First-principles data

Al2BP3, (100) film, about 7 Å thick (on the ordered crystal's own axes), with N for the outermost P by HISS → calculated electronic band gap 1.59 eV
monoclinic Pb3STeSe in C2 by rSCAN (remark: doubtful: it includes the strain energy of another functional's geometry) → mixing enthalpy with respect to C2/m Pb3SSe2 and C2/m Pb3STe2 11.79 meV atom⁻¹
hexagonal molybdenum mononitride in P6_3/mmc, Ge substitutional on Mo (site 1 of 2), site fraction 1/16 by HSE06 (remark: doubtful: it includes the strain energy of another functional's geometry) → substitution energy E_sub 3.28 eV
orthorhombic MgCoAs(110) surface in Pnma, 6.7-Å-thick slab by PBEsol → γ_surf 1.55 J m-2
cubic Co20Al3B6 in Fm-3m, O substitutional on B, site fraction 1/6 by r²SCAN+rVV10 → substitution energy E_sub 0.43 eV
cubic ordered ScSe0.25S0.75 in Pm-3m, neutral missing Sc atom (next to 4 S and 2 Se), 32-atom host supercell, chemical potentials taken from the elemental phases by HSE06 (remark: doubtful: it includes the strain energy of another functional's geometry) → formation energy 0.20 eV
tetragonal Hf2Ni2Ga in P4/mbm by SevenNet-0 (machine-learned potential) → Voigt–Reuss–Hill shear modulus 26.52 GPa, polycrystalline Young's modulus (Hill) 75.27 GPa, C11 179.6 GPa, C12 126.3 GPa, C13 151.4 GPa, C33 202.4 GPa
monoclinic Bi4S2TeSeCl4 in Cm by LDA → electron effective mass 0.55 m_0
orthorhombic Mg6S5Se in C222 by TPSS → calculated electronic band gap 3.43 eV
C14 Laves phase TiCr2(10-10) surface, 12.5-Å-thick slab by LDA (remark: doubtful: it includes the strain energy of another functional's geometry) → γ_surf 3.29 J m-2
monoclinic ordered CdGa4P4Se0.5S0.5 in Pm by PBEsol → enthalpy of formation -0.41 eV per atom
monoclinic HgZn2Te3 in Cm, Cl substitutional on Te (site 1 of 6), site fraction 1/18 by r2SCAN (remark: doubtful) → substitution energy E_sub 0.10 eV
Hf6PdGa2 in P-62m by mBEEF → N(E) within ~0.2 eV of EF 0.926 states/eV per atom
cubic Cu3BiO4 in Pm-3n, neutral H interstitial, 32-atom host supercell, chemical potentials taken from the elemental phases by GAM (remark: doubtful: it includes the strain energy of another functional's geometry) → formation energy 0.51 eV
trigonal Pt3Pd2Zn4(10-11) surface in P-3m1, 10.1-Å-thick slab by BLYP → calculated electronic band gap 0.00 eV
tetragonal Nb4Ir4Ga2BiSb in I-4 by HSE06 → volume 19.0 Å^3/atom
vacancy-ordered double perovskite cesium tellurium bromide in Fm-3m, neutral missing Br atom, 36 atoms per supercell by r2SCAN → total spin magnetic moment of the cell 1 μB, maximum local spin moment 0.378 μB
monoclinic CsHgBrI2(010) surface in P2_1/m, 10.1-Å-thick slab by LDA → ionization potential 6.21 eV
orthorhombic Y2Sb(010) surface in Pnma, 8.6-Å-thick slab by PBEsol → electron work function 3.27 eV
TiPt2S2Se4 in P-3m1 by r²SCAN+D3(BJ) → unit-cell edge length a 3.628 angstrom, c-axis lattice parameter 16.48 angstrom
Sr3Mg2Au3Sn in Amm2 by r2SCAN → volume 26.4 Å^3/atom
Sc2Au2Zn3, film, in (100) orientation,, about 9 Å thick, orientation given in the ordered crystal's axes, with copper in place of the outermost gold by HSE06 → electron work function 3.55 eV
trigonal Mo3S5Se in P3m1 by HSE06 → calculated width of the largest electronic gap close to EF 1.083 eV, calculated energy gap between occupied and unoccupied states 1.083 eV
monoclinic ordered TlGaS1.5Te0.25Se0.25 in Cm by optB88-vdW → electron effective mass 0.32 m_0
tetragonal AgCu2PSe4(100) surface in I-42m, 14.3-Å-thick slab by r2SCAN → ionization potential 5.44 eV
ZrP2O6F2, H substituting for F in a sheet, 1 in 6 by HSE06 → calculated width of the largest electronic gap close to EF 6.116 eV, calculated energy gap between occupied and unoccupied states 6.116 eV
monoclinic H4MnO2Cl2 in C2/m by rev-vdW-DF2 (remark: not the ground state) → volume 12.7 Å^3/atom; vs experiment: volume = 13.22 Å³/atom (diffraction)
WO3 in Pbcm, N substituting for O (site 1 of 3), 1 in 24 by PBEsol → total spin magnetic moment of the cell 1 μB, maximum local spin moment 0.517 μB
triclinic InCrBF6 in P1, O substitutional on F (site 4 of 6), x_O = 4.17% by r²SCAN+rVV10 → total spin magnetic moment of the cell 15 μB, maximum local spin moment 3.169 μB
ZrTaN3 in Pnma, (100) surface, 5.7 Å film by r2SCAN → CBM depth below vacuum 4.14 eV
Nb6CN2, film, in (10-10) orientation,, roughly 9 angstroms thick, using the ordered phase's crystallographic axes by optB88-vdW → N(E) within ~0.2 eV of EF 0.725 states/eV per atom
MgCu2SiSe4 in I-42m by HSE06 → calculated electronic band gap 2.02 eV